Simulation summary

Q: What does HSE06@PBE give for ordered AlP₀.₅Sb₀.₅(010) (Cm, No. 8) (film 10.4 angstroms in thickness)?
A: The calculated electronic band gap is 1.34 eV.

Task: estimate the r2SCAN+rVV10 result for SnSi₂CGe₂(100) (Imm2, No. 44) (film 3.8 angstroms in thickness).
Answer: calculated electronic band gap 0.98 eV

Task: estimate the HSE06@PBE result for GeHf₂O₆ (C222, No. 21).
Answer: calculated electronic band gap 5.98 eV

Q: What does r²SCAN give for TiTa₂N₃(001) (I4/mmm, No. 139) (film 6.5 angstroms in thickness)?
A: The calculated electronic band gap is 0.00 eV.

Task: estimate the HSE result for GeSi₂N₄ (Pm, No. 6).
Answer: calculated electronic band gap 5.15 eV

Q: What does HSE06@PBE give for a sheet of 1T-HfS2 (P-3m1) (3 layers)?
A: The calculated electronic band gap is 2.13 eV.
Experimentally, HfS2 (P-3m1) has a band gap of 1.96 eV (n-type).

Task: estimate the vdW-DF-cx result for TiTa(010) (Cmmm, No. 65) (film 4.6 angstroms in thickness).
Answer: calculated electronic band gap 0.00 eV

Task: estimate the DFT-LDA result for ordered Ta₀.₅Nb₀.₅N (Pc, No. 7).
Answer: calculated electronic band gap 0.45 eV

Q: What does DFT-LDA give for NbSSe (P6₃mc, No. 186)?
A: The calculated electronic band gap is 0.00 eV.

Task: estimate the GGA-PBE result for Zr3HfCr2N6 (P-62m).
Answer: calculated electronic band gap 0.00 eV

Task: estimate the HSE06@PBE result for wurtzite zinc telluride(11-20) (film 6.4 angstroms in thickness).
Answer: calculated electronic band gap 2.70 eV
Measurements on ZnTe (P63mc) find an optical gap of 3.13 eV (nanostructure, 1.5 nm, (11-20) face, UV-Vis absorption).

Q: What does DFT-LDA give for TiMo(010) (Cmmm, No. 65) (film 11.6 angstroms in thickness)?
A: The calculated electronic band gap is 0.00 eV.